DFT results

compound & space group & case & observed & method & remark & result \\
\hline
BiCdBaNa & P4/nmm & - & - & r2SCAN & - & bulk elastic modulus 22 GPa \\
B2 MgY & Pm-3m & - & formation enthalpy = -25.2 kJ/mol (powder) & r2SCAN & - & E_form -0.13 eV per atom \\
Bi₄S₂TeSeCl₄ & Cm & - & - & LDA & - & theoretical minimum direct band gap 1.185 eV \\
VTe₂ & Pa3̄ & - & - & r2SCAN & - & magnetization M 1.00 μB/atom \\
Bi₂Ni₂Pd₂Zr₃Sb₂ & Pm & - & - & PBEsol & - & E_form -0.54 eV per atom \\
H₄MnO₂Cl₂ & C2/m & -1.5% [001] uniaxial strain & - & LDA+U & not the ground state & magnetization M 0.56 μB/atom \\
FePt₂Co & P4/mmm & - & - & WC & - & E_form -0.13 eV per atom \\
ordered Hf₁.₅Zr₀.₅C & Pm & -2% [010] uniaxial strain & - & r2SCAN & - & length of lattice vector a 5.673 Å; b lattice parameter 3.225 Å; c-axis lattice parameter 5.746 Å; mass per unit volume 11.01 g/cm3; mean nearest-neighbour distance 2.250 Å; d_min(Zr–first shell) 2.293 Å \\
Nb2ZnAl3 & R-3m & - & - & MACE-MPA-0 (machine-learned potential) & without LO-TO splitting & highest Γ-point phonon frequency 522 cm-1 \\
TaSi3C2Ge2 & P-4m2 & - & - & HSE06 & - & theoretical band gap 0.00 eV \\
BaHSeI & P6₃mc & lattice parameters set to BaHSI values & - & PBEsol & - & elastic constant C11 25.44 GPa; elastic constant C12 27.81 GPa; elastic constant C13 16.04 GPa; elastic constant C33 23.87 GPa; elastic constant C44 10.98 GPa \\
In₂Sc₂YN₅ & Immm & - & - & MACE-MPA-0 (machine-learned potential) & - & ΔE relative to the Imm2 configuration -6.416 meV atom⁻¹ \\
SrMgO4 & C2 & +1.5% biaxial strain in the (100) plane & - & PBEsol & - & electron effective mass m* 1.31 m0 \\
Sn₅CdO₆ & - & two-dimensional (2D) nanosheet & - & LDA & - & theoretical minimum direct band gap 1.766 eV \\
SnV₂O₆ & P3̄1m & ferromagnetic configuration & - & TM & doubtful: it includes the strain energy of another functional's geometry & E_form -2.20 eV per atom \\
Ni₇Co & P6̄m2 & - & - & PBEsol & - & elastic constant C44 70.04 GPa; VRH Poisson's ratio 0.321; speed of sound (longitudinal, polycrystalline) 6.167 km/s; transverse wave speed cT in a polycrystalline solid 3.164 km/s; elastic Debye temperature θD 483.2 K \\
ordered GaSb₀.₅P₀.₅As & P3m1 & lattice parameters set to Ga₂AlPAs₂ values & - & HSE06 & - & theoretical band gap 0.00 eV \\
Sc₄S₃ & R3̄m & - & - & rev-vdW-DF2 & - & E_form -1.78 eV per atom \\
NbCo2 & P63/mmc & -4.5% biaxial strain in the (10-10) plane, other dimensions held & - & PBEsol & - & mean density of states in a window of roughly ±0.4 eV centred on EF 1.336 states/eV per atom; degree of spin polarisation around EF -2.89 %; largest on-site spin moment 0.287 Bohr magnetons; strain energy 105.7 meV atom⁻¹; average in-plane stress (tensile positive) -34.50 GPa \\
FeOsBaO₆ & P3̄1m & - & - & HSE06 & - & magnetization M 0.35 μB/atom \\
Pb₂SrTe₃ & P3̄m1 & lattice parameters set to SrSn₂Te₃ values & - & HSE12 & - & bulk elastic modulus 48 GPa \\
Pb4SnSe4Te & R3m & - & - & LAK & doubtful: it includes the strain energy of another functional's geometry & E_form -0.51 eV per atom \\
Cu₃AsS₄ & Pmm2 & - & - & PET-OMat-S (machine-learned potential) & - & ΔE relative to the I4̄2m configuration 64.70 meV atom⁻¹ \\
Pt₂U & Cmcm & - & volume = 18.61 Å³/atom (diffraction) & PBEsol & - & volume 18.6 Å3/atom \\
ordered CdS₀.₂₅Te₀.₇₅ & P4̄3m & lattice parameters set to Hg₄STe₃ values & - & PBEsol & - & electron effective mass m* 0.05 m0 \\
YGeTeO6 & P312 & - & - & SOGGA11 & doubtful: the average over energy may be far from the value at the Fermi level itself, and can even change the other way & mean density of states in a window of roughly ±0.2 eV centred on EF 0.545 states/eV per atom \\
Cu₃NiCo & Cm & +1.8% [001]/[010] shear strain & - & PBEsol & - & magnetization M 0.42 μB/atom \\
Cs₂HAuBr₆ & I4/mmm & - & - & MS-PBEl & - & theoretical band gap 1.69 eV \\
ordered In₀.₂₅Ga₀.₂₅Al₀.₅Sb & P222 & - & - & r2SCAN+D3(BJ) & - & mean density of states in a window of roughly ±0.2 eV centred on EF 0.344 states/eV per atom \\
ordered HgSe₀.₇₅S₀.₂₅ & Cc & - & - & r2SCAN+D4 & doubtful: it includes the strain energy of another functional's geometry & ΔE relative to the Pm configuration -0.060 meV atom⁻¹ \\
TaLiS₃ & Pnma & (010) biaxial strain, ε = +3% & - & PBEsol & - & directionally averaged hole effective mass (harmonic mean) 0.753 m0; strain energy 11.55 meV atom⁻¹; average in-plane stress (tensile positive) 3.454 GPa \\
NbZrSi₄C₆ & Pmm2 & - & - & r2SCAN & - & mean density of states in a window of roughly ±0.4 eV centred on EF 0.172 states/eV per atom \\